Calculated properties

## hexagonal CrH (P63/mmc)
revPBE+D3 results
elastic stiffness coefficient c33: 526 GPa
elastic stiffness coefficient c44: 218 GPa
elastic stiffness coefficient c66: 154 GPa

## rock-salt CrN (Fm-3m)
PBE0 results
elastic stiffness coefficient c33: 638 GPa
elastic stiffness coefficient c44: 179 GPa
elastic stiffness coefficient c66: 179 GPa

## calcite CaCO₃
DFT-HSE06 results
elastic stiffness coefficient c33: 87.9 GPa
elastic stiffness coefficient c44: 34.7 GPa
elastic stiffness coefficient c66: 46.9 GPa
measured: C33 = 79.6 GPa (calcite, single crystal, 298 K), C44 = 33.5 GPa (calcite), C66 = 43.7 GPa (calcite, single crystal)

## cubic CsPbCl₃
r²SCAN+D3 results
elastic stiffness coefficient c33: 60.7 GPa
elastic stiffness coefficient c44: 5.4 GPa
elastic stiffness coefficient c66: 5.4 GPa
measured: C44 = 5.04 GPa (by ultrasound)

## CuAs2O4 (P42/mbc)
DFT-r2SCAN results
elastic stiffness coefficient c33: 166 GPa
elastic stiffness coefficient c44: 16.8 GPa
elastic stiffness coefficient c66: 24.6 GPa

## filled skutterudite CeFe₄P₁₂
BEEF-vdW results
elastic stiffness coefficient c33: 339 GPa
elastic stiffness coefficient c44: 126 GPa
elastic stiffness coefficient c66: 126 GPa

## Cu6Sn5 (C2/c)
PBE0 results
elastic stiffness coefficient c33: 151 GPa
elastic stiffness coefficient c44: 49.3 GPa
elastic stiffness coefficient c66: 54.5 GPa

## rock-salt NaBr (No. 225)
r²SCAN+D3 results
elastic stiffness coefficient c33: 54.0 GPa
elastic stiffness coefficient c44: 11.1 GPa
elastic stiffness coefficient c66: 11.1 GPa
measured: C44 = 9.7 GPa (rock-salt, single crystal, 293 K)

## 1T-VSe₂
revTPSS results
elastic stiffness coefficient c33: 20.7 GPa
elastic stiffness coefficient c44: 11.5 GPa
elastic stiffness coefficient c66: 51.5 GPa

## rock-salt TbN
rVV10 results
elastic stiffness coefficient c33: 325 GPa
elastic stiffness coefficient c44: 116 GPa
elastic stiffness coefficient c66: 116 GPa

## CaF₂ (No. 225)
PBE0 results
elastic stiffness coefficient c33: 165 GPa
elastic stiffness coefficient c44: 32.7 GPa
elastic stiffness coefficient c66: 32.7 GPa
measured: C44 = 33.9 GPa (293 K), C66 = 33.8 GPa (fluorite, single crystal)

## rock-salt BaS (No. 225)
r²SCAN0 results
elastic stiffness coefficient c33: 102 GPa
elastic stiffness coefficient c44: 19.8 GPa
elastic stiffness coefficient c66: 19.8 GPa